Calculated properties

Formula & Symmetry & observed & Theory & Remark & Result \\
\hline
Na₃DyBr₆ & R3 & - & HSE06 & 4f levels left out & computed least direct gap 5.87 eV \\
GeV₄Te₄S₄ & F4̄3m & - & HSE06 & - & computed least direct gap 0.27 eV; computed band gap with spin-orbit coupling 0.23 eV \\
dicalcium hexaborate & P2₁/c & - & HSE06 & - & computed least direct gap 7.56 eV; computed band gap with spin-orbit coupling 7.52 eV \\
KLiPuBr₆ & P3̄1c & - & r²SCAN+U & - & computed least direct gap 1.27 eV; computed band gap with spin-orbit coupling 1.14 eV \\
SrHfSiO5 & C2/c & - & r²SCAN & - & computed least direct gap 5.38 eV; computed band gap with spin-orbit coupling 5.31 eV \\
potassium hypomanganate & I4̄2m & - & HSE06 & - & computed least direct gap 3.91 eV \\
CsTl₂IF₂ & P2₁/m & - & HSE06 & - & computed least direct gap 3.96 eV; computed band gap with spin-orbit coupling 3.57 eV; computed least direct gap with spin-orbit coupling 3.64 eV \\
ThCmO₄ & I4₁/amd & - & HSE06 & - & computed least direct gap 1.45 eV; computed band gap with spin-orbit coupling 1.34 eV \\
CsDySnBr6 & P312 & - & HSE06 & 4f levels left out & computed least direct gap 4.18 eV; computed band gap with spin-orbit coupling 3.95 eV; computed least direct gap with spin-orbit coupling 3.95 eV \\
Ce₅Gd₂O₁₃ & R3m & - & HSE06 & - & computed least direct gap 2.85 eV \\
Rb2SnTe2Se & P-1 & - & HSE06 & - & computed least direct gap 2.31 eV; computed band gap with spin-orbit coupling 2.15 eV; computed least direct gap with spin-orbit coupling 2.18 eV \\
Rb₄K₂Fe₂O₅ & C2/m & - & HSE06 & - & computed least direct gap 2.82 eV \\
perovskite GdTiO₃ & - & - & HSE06 & - & computed least direct gap 2.10 eV \\
CsEuAsS₃ & P2₁/c & band gap = 2.0 eV & HSE06 & - & computed least direct gap 2.10 eV \\
TiWO₄ & P2/m & - & HSE06 & - & computed least direct gap 0.79 eV \\
BaZn₂O₃ & Immm & - & GW (G₀W₀@r²SCAN) & - & computed least direct gap 4.11 eV; quasiparticle weight at valence top 0.77; quasiparticle weight at conduction bottom 0.83; computed band gap with spin-orbit coupling 3.54 eV; computed least direct gap with spin-orbit coupling 4.10 eV \\
MgMnO2 & Pmmn & - & HSE06 & - & computed least direct gap 3.97 eV \\
Rb₂AgCuCl₄ & Fddd & - & HSE06 & - & computed least direct gap 3.62 eV; computed band gap with spin-orbit coupling 3.50 eV \\
Ca3AgHf3F20 & P63/m & - & HSE06 & - & computed least direct gap 2.84 eV \\
C₂H₁₈F₆N₈O₂Si & P1̄ & - & HSE06 & - & computed least direct gap 6.91 eV; computed band gap with spin-orbit coupling 6.83 eV \\
CsTi₂(PO₃F)₂(PO₄)F₂ & P2/c & - & HSE06 & - & computed least direct gap 4.66 eV; computed band gap with spin-orbit coupling 4.66 eV \\
RbMgCoCl5 & C2/c & - & HSE06 & - & computed least direct gap 4.81 eV \\
Ac3I2O10 & I4/mmm & - & HSE06 & - & computed least direct gap 2.35 eV \\
Ag₂CdCl₄ & I4̄2m & - & HSE06 & - & computed least direct gap 3.23 eV; computed band gap with spin-orbit coupling 3.18 eV \\